Computed values

Q: What does HSEsol give for a free-standing 2D crystal of orthorhombic ordered W0.5Mo0.5S2 in Cmm2 (layer count 1)?
A: The calculated band gap E_g is 2.20 eV.
In the lab, W0.5Mo0.5S2 (alloy, P63/mmc) shows a band gap of 2.2 eV (1 layer, 300 K, scanning tunnelling spectroscopy).

Q: What does optB88-vdW give for neutral W_i in rhombohedral W2HfC2 in R-3m (35-atom cell, μ_i = μ_i(pure element)) (remark: doubtful: it includes the strain energy of another functional's geometry)?
A: The defect formation energy is 6.86 eV.

Task: estimate the PBEsol+DMFT result for neutral Pt_Sb (next to 2 Ni, 1 Pt and 1 Sb) in monoclinic NiPtSb4 in P2/m (supercell of 24 atoms).
Answer: largest long-lived d-shell local moment in the paramagnetic state 0.050 μB and maximum instantaneous local moment of a d shell 0.986 μB

Task: estimate the r2SCAN+D3(BJ) result for neutral Vac_Se in monoclinic SnZrS3Se in Cm (36-atom cell, μ_i = μ_i(pure element)).
Answer: defect formation energy 1.45 eV